Calculated properties

RbGeSbBr6 (space group P312) (+1% uniaxial strain along [0001]) was studied in MS-B86bl, where its average volume per atom equals 42 Å³ per atom.
trigonal Sr3STe2 (space group P-3m1) was studied in optB88-vdW, where its average volume per atom equals 34 Å³ per atom.
Within TPSS, α-ThSi2-type LaGe2 is found to have an average volume per atom of 24 Å³ per atom.
LaSI (space group R-3m) was studied in r2SCAN+rVV10, where its average volume per atom equals 35 Å³ per atom.
Within GGA-PBEsol, YFe2GeSi (space group I4mm) (-0.75% biaxial strain in the (001) plane) is found to have an average volume per atom of 15 Å³ per atom.
cubic NbRhCo4 (space group F-43m) was studied in GGA-PBEsol, where its average volume per atom equals 12 Å³ per atom.
Within HSE12s, Pb2SSe (space group C2/m) (-1% biaxial strain in the (001) plane) is found to have an average volume per atom of 27 Å³ per atom.
InGa2AlP4 (space group P-4m2) was studied in GFN1-xTB (tight binding), where its average volume per atom equals 23 Å³ per atom.
Within r²SCAN, rhombohedral Y2MoAl3 (space group R-3m) is found to have an average volume per atom of 20 Å³ per atom.
Within HSE, orthorhombic MoNi3 (space group Pmmm) is found to have an average volume per atom of 12 Å³ per atom. When MoNi3 (Pmmn) is measured, the volume is 11.90 Å³/atom (diffraction).
Within GGA-PBEsol, orthorhombic Cs2CaICl3 (space group Immm) is found to have an average volume per atom of 40 Å³ per atom.
orthorhombic Ti3Os (space group Immm) was studied in MACE-MPA-0 (machine-learned potential), where its average volume per atom equals 16 Å³ per atom.
Within DFT-LDA, monoclinic Mg2BrI3 (space group Pm) (-3% uniaxial strain along [010]) is found to have an average volume per atom of 30 Å³ per atom.
Within GGA-PBEsol, triclinic Si3GeO8 (space group P1) is found to have an average volume per atom of 15 Å³ per atom.
hexagonal PdB3 (space group P-6m2) was studied in DFT-LDA, where its average volume per atom equals 8 Å³ per atom.
Within EAM (force field), Nb (space group Im-3m) (+1% biaxial strain in the (001) plane) is found to have an average volume per atom of 18 Å³ per atom. Experiment gives unstrained Nb (Im-3m) a volume of 18.56 Å³/atom (diffraction).
Na4H2ClBr (space group P2/m) (at 6 GPa) was studied in r²SCAN, where its average volume per atom equals 16 Å³ per atom.
wurtzite InN (space group P63mc) was studied in BEEF-vdW, where its average volume per atom equals 16 Å³ per atom. As measured, it has a volume of 15.39 Å³/atom (diffraction).
VNbMoP3 (space group R3) (-1.6% biaxial strain in the (0001) plane) was studied in SevenNet-0 (machine-learned potential), where its average volume per atom equals 14 Å³ per atom.
tetragonal FrInO2 (space group I-42d) (+1% uniaxial strain along [100]) was studied in r²SCAN, where its average volume per atom equals 22 Å³ per atom.
HfCu3Se2S2 (space group Cmm2) was studied in r2SCAN-L, where its average volume per atom equals 22 Å³ per atom.
Within r²SCAN, tetragonal YTi2N3 (space group I4/mmm) is found to have an average volume per atom of 11 Å³ per atom.
orthorhombic Mg2Cd2BeSe5 (space group Imm2) was studied in HSE, where its average volume per atom equals 25 Å³ per atom.
Within r²SCAN, cubic BaSrCaSeO6 (space group F-43m) is found to have an average volume per atom of 13 Å³ per atom.
tetragonal Rh4Fe (space group I4/m) was studied in r2SCAN+rVV10 (remark: not the ground state), where its average volume per atom equals 13 Å³ per atom.
GaAlP2 (space group P3m1) was studied in PET-OMAD-S (machine-learned potential), where its average volume per atom equals 20 Å³ per atom.
Within GGA-PBEsol, YHf2Rh3 (space group P4/mmm) is found to have an average volume per atom of 18 Å³ per atom.
Within r²SCAN, rhombohedral Ga3B2NP4 (space group R3m) is found to have an average volume per atom of 15 Å³ per atom.
monoclinic Cu4Hg2SiGeS8 (space group Pm) was studied in r²SCAN, where its average volume per atom equals 20 Å³ per atom.
Within r²SCAN, AgAlS2 (space group P63/mmc) is found to have an average volume per atom of 20 Å³ per atom. When AgAlS2 (P3m1) is measured, the volume is 18.14 Å³/atom (diffraction).
Within rVV10, orthorhombic IF5 (space group Cmc2_1) is found to have an average volume per atom of 16 Å³ per atom. In the lab, IF5 (C2/c) shows a volume of 15.91 Å³/atom (diffraction).
tetragonal Sr4PbTe5 (space group I4/m) was studied in GGA-PBEsol, where its average volume per atom equals 36 Å³ per atom.